{"compound": "CaPdSn₂ intermetallic", "space_group": "#63", "method": "DFT (PBEsol)", "volume [A^3/atom]": 22.6}
{"compound": "HfTi5Te18", "space_group": "P1", "method": "rVV10", "volume [A^3/atom]": 28.7}
{"compound": "zinc-blende FeN", "space_group": "#216", "lab value": "volume 9.99 Å³/atom (diffraction)", "method": "MACE-MPA-0 (machine-learned potential)", "volume [A^3/atom]": 9.7}
{"compound": "Sc₆Ru₅Sn intermetallic", "space_group": "#71", "method": "PET-OMat-S (machine-learned potential)", "volume [A^3/atom]": 17.4}
{"compound": "CaAu3Sn3", "space_group": "P21/m", "method": "PET-OMAD-S (machine-learned potential)", "remark": "doubtful: it relaxed to a cell whose proportions differ from the given one's by over 8%", "volume [A^3/atom]": 22.7}
{"compound": "Mg₂Y₃Au₃Zn intermetallic", "space_group": "#38", "method": "PET-OMat-S (machine-learned potential)", "volume [A^3/atom]": 22.3}
{"compound": "Cd₂SnGeAs₄", "space_group": "#121", "method": "PET-OMat-S (machine-learned potential)", "volume [A^3/atom]": 28.0}
{"compound": "Co₄Pt₄NiRh₅ intermetallic", "space_group": "#6", "method": "SevenNet-l3i5 (machine-learned potential)", "volume [A^3/atom]": 13.5}
{"compound": "Zr₂TiZn₃ intermetallic", "space_group": "#123", "method": "r2SCAN+SOC", "volume [A^3/atom]": 17.3}
{"compound": "Sc₆NiGa₅ intermetallic", "space_group": "#65", "method": "PET-OMat-S (machine-learned potential)", "volume [A^3/atom]": 18.4}
{"compound": "ordered Si₁.₅Ge₀.₅C", "space_group": "#8", "method": "PET-MAD-S 1.6 (machine-learned potential)", "volume [A^3/atom]": 13.5}
{"compound": "Nb₂VRu₆Zn₃ intermetallic", "space_group": "#71", "method": "PET-OMAD-S (machine-learned potential)", "volume [A^3/atom]": 13.8}
{"compound": "TiCo intermetallic", "space_group": "#123", "method": "PET-OMat-S (machine-learned potential)", "volume [A^3/atom]": 13.3}
{"compound": "ordered InP₀.₂As₀.₈", "space_group": "#139", "method": "DFT (r2SCAN)", "volume [A^3/atom]": 22.5}
{"compound": "cubic perovskite SrFeO3", "space_group": "Pm-3m", "method": "r2SCAN-L", "volume [A^3/atom]": 11.2}
{"compound": "CaHfIr", "space_group": "P4/nmm", "method": "DFT (r2SCAN)", "volume [A^3/atom]": 24.4}